{"compound": "PbCd5Te2S4", "space_group": "P1", "method": "SOGGA", "mixing enthalpy with respect to R3 PbCd5S6 and R3 PbCd5Te6 [meV per atom]": 1.310}
{"compound": "BeMgSi2As4", "space_group": "I-42m", "method": "HSE06 hybrid DFT", "formation energy from the elements [eV/atom]": -0.29}
{"compound": "V2AlC MAX phase", "space_group": "P63/mmc", "system": "-0.5% biaxial strain in the (10-10) plane", "method": "vdW-DF-cx", "average DOS within approximately ±0.2 eV of the Fermi level [states/eV per atom]": 0.557, "strain energy [meV per atom]": 0.802, "avg. in-plane stress (+ = tension) [GPa]": -2.023}
{"compound": "Ba2AlGa3O8", "space_group": "P1", "method": "r2SCAN meta-GGA", "formation energy from the elements [eV/atom]": -2.66}
{"compound": "monoclinic Ta5Cr", "space_group": "C2/m", "system": "-2% uniaxial strain along [001]", "method": "HSEsol", "calculated band gap [eV]": 0.00}
{"compound": "rhombohedral Cd2Be4S5Se", "space_group": "R3m", "method": "PBE0", "lowest zone-centre optic mode frequency (negative when imaginary) [cm-1]": 36.58}
{"compound": "trigonal Ce2O2Se", "space_group": "P-3m1", "method": "PBEsol+SOC", "net magnetic moment μ [μB/atom]": 0.38}
{"compound": "orthorhombic Al4NP3", "space_group": "Amm2", "method": "MACE-MPA-0 (machine-learned potential)", "remark": "without LO-TO splitting", "highest optical phonon frequency at Γ [cm-1]": 548}
{"compound": "tetragonal LiTl4F5", "space_group": "I4/m", "method": "SevenNet-0+D3(BJ) (machine-learned potential)", "elastic stiffness coefficient c44 [GPa]": 11.22, "Poisson's ratio (Voigt–Reuss–Hill average)": 0.299, "longitudinal acoustic velocity (polycrystalline average) [km s⁻¹]": 1.938, "aggregate shear-wave velocity V_S [km s⁻¹]": 1.037, "Debye temperature from elastic wave velocities [K]": 131.2}
{"compound": "trigonal RbSnP", "space_group": "P3m1", "method": "DFT (PBEsol)", "directionally averaged hole effective mass (harmonic mean) [m₀]": 0.351, "polycrystalline shear modulus in the Voigt-Reuss-Hill approximation [GPa]": 16.98, "Young's modulus (Voigt–Reuss–Hill average) [GPa]": 42.83, "elastic stiffness coefficient c11 [GPa]": 64.84, "elastic stiffness coefficient c12 [GPa]": 17.57}
{"compound": "Hf2ZrSeS5", "space_group": "Cm", "method": "vdW-DF2", "electron band mass [m₀]": 0.59}
{"compound": "rhombohedral Ni3S2", "space_group": "R32", "experiment": "band gap = 0 eV (a metal, no gap)", "method": "HSE03", "calculated band gap [eV]": 0.00}
{"compound": "rhombohedral RbK4AuBi2", "space_group": "R-3m", "method": "DFT (PBEsol)", "directionally averaged hole effective mass (harmonic mean) [m₀]": 0.570, "polycrystalline shear modulus in the Voigt-Reuss-Hill approximation [GPa]": 4.73, "Young's modulus (Voigt–Reuss–Hill average) [GPa]": 12.86, "elastic stiffness coefficient c11 [GPa]": 29.55, "elastic stiffness coefficient c12 [GPa]": 12.30}
{"compound": "tetragonal ScZn2Si", "space_group": "P4/mmm", "method": "r2SCAN meta-GGA", "mass density [g cm⁻³]": 5.398, "average nearest-neighbor distance [Å]": 2.758, "lattice constant a [Å]": 3.900, "lattice constant c [Å]": 4.121, "⟨d⟩ from the Si site to its 12 NNs [Å]": 2.811}
{"compound": "orthorhombic GaB3Sb3As", "space_group": "Pmm2", "method": "DFT (PBEsol)", "aggregate shear-wave velocity V_S [km s⁻¹]": 3.440, "Debye temperature from elastic wave velocities [K]": 423.9}
{"compound": "tetragonal Rb2NbSeBr4Cl", "space_group": "I4mm", "method": "r2SCAN meta-GGA", "formation energy from the elements [eV/atom]": -1.61}